Simulation summary

OFR2 run on ZrS2 [R-3m] (remark: doubtful: it includes the strain energy of another functional's geometry) finished: formation energy = -1.7 eV/atom; vs expt.: ZrS2 (P-3m1): formation enthalpy -576.9 kJ/mol (at 298 K)
DFT (LDA) run on Cr₂FeGaN [P4/mmm] (remark: doubtful: it includes the strain energy of another functional's geometry) finished: formation energy = -0.3 eV/atom
PET-OMat-S (machine-learned potential) run on PtCu₃ [Pmm2] finished: formation energy = -0.1 eV/atom; vs expt.: PtCu3 (Pm-3m): formation enthalpy -43.2 kJ/mol
DFT-PBEsol run on La₈In₆AlTl [Fmm2] finished: formation energy = -0.4 eV/atom
hybrid DFT (HSE06) run on Mo₃Co₃Pt₂ [Pmm2] (remark: doubtful) finished: formation energy = -0.1 eV/atom
mBEEF run on Ag₂InGaGeO₆ [C2] (remark: doubtful: it includes the strain energy of another functional's geometry) finished: formation energy = -1.4 eV/atom
PET-OMat-S (machine-learned potential) run on ordered Cd₀.₃₇₅Zn₀.₆₂₅Se₀.₅Te₀.₅ [R3m] finished: formation energy = -0.5 eV/atom
DFT-PBEsol run on Cu₃NbTe₄ [I4̄2m] finished: formation energy = 0.0 eV/atom
DFT-PBEsol run on Ba₄RhAu [C2/m] finished: formation energy = -0.3 eV/atom
DFT (LDA) run on Cs₃BiAs₆Se₁₂ [P3̄] (remark: doubtful: it includes the strain energy of another functional's geometry) finished: formation energy = -0.4 eV/atom
DFT (LDA) run on NiGe₂P₃ [Cm] finished: formation energy = -0.2 eV/atom
rev-vdW-DF2 run on Bi₃InSe₆ [R3̄m], R3̄m ordering, 17% unlike pairs finished: formation energy = -0.4 eV/atom